First-principles data

- Cd2MgSe3 (C2/m), gallium atom occupying a cadmium lattice site (site 1 of 3), substituted fraction x = 1/12: HSE06 calculated widest gap in the density of states around EF 0.564 eV, calculated energy gap between occupied and unoccupied states 0.000 eV
- AgNCO (Cmcm): LDA (remark: doubtful: it relaxed to a cell whose proportions differ from the given one's by over 8%) calculated widest gap in the density of states around EF 1.875 eV, calculated energy gap between occupied and unoccupied states 1.875 eV; vs experiment: optical gap = 4.0 eV (optical)
- RhLiNa2H6 (P-3m1), neutral lithium on the sodium site, 60 atoms/cell: DD-PBE0 calculated widest gap in the density of states around EF 5.282 eV, calculated energy gap between occupied and unoccupied states 5.282 eV
- ZnCdMgS3 (Cm): HSE06 calculated widest gap in the density of states around EF 3.126 eV, calculated energy gap between occupied and unoccupied states 3.126 eV
- SnFBr (P21/m), O substituting for F, 1 in 12: HSE06 calculated widest gap in the density of states around EF 2.839 eV, calculated energy gap between occupied and unoccupied states 0.000 eV
- Ag2MgGeO4 (I-4), gallium atom occupying a magnesium lattice site, substituted fraction x = 1/4: r²SCAN calculated widest gap in the density of states around EF 0.723 eV, calculated energy gap between occupied and unoccupied states 0.000 eV
- Ca2SrTeO6 (R-3): PBEsol calculated widest gap in the density of states around EF 3.313 eV, calculated energy gap between occupied and unoccupied states 3.313 eV
- ordered CsSrAs0.5Sb0.5 (P4mm): HISS calculated widest gap in the density of states around EF 1.996 eV, calculated energy gap between occupied and unoccupied states 1.996 eV
- Sn5S6Se4 (P3m1): HSE06+D3(BJ) calculated widest gap in the density of states around EF 1.362 eV, calculated energy gap between occupied and unoccupied states 1.362 eV; vs experiment: SnS1.2Se0.8 (alloy, P-3m1): optical gap = 1.71 eV (300 K, piezoreflectance)
- In3Sc3YN7 (Cm), neutral vacant indium site (site 1 of 3), 42 atoms/cell: SCAN+rVV10 (remark: doubtful: the moment doesn't fit the electron count, so bands are partly filled on this k-mesh) calculated widest gap in the density of states around EF 1.658 eV, calculated energy gap between occupied and unoccupied states 0.000 eV
- CsLi2H3O3 (P21/m), P substituting for O (site 2 of 3), 8.33% P: HSE06 calculated widest gap in the density of states around EF 1.765 eV, calculated energy gap between occupied and unoccupied states 1.722 eV, net spin magnetic moment per cell 1 μB, highest spin magnetic moment among all atomic sites 0.114 μB
- ZrBa6O8 (I4/mmm), lanthanum atom occupying a barium lattice site, substituted fraction x = 1/12: LDA calculated widest gap in the density of states around EF 2.552 eV, calculated energy gap between occupied and unoccupied states 0.000 eV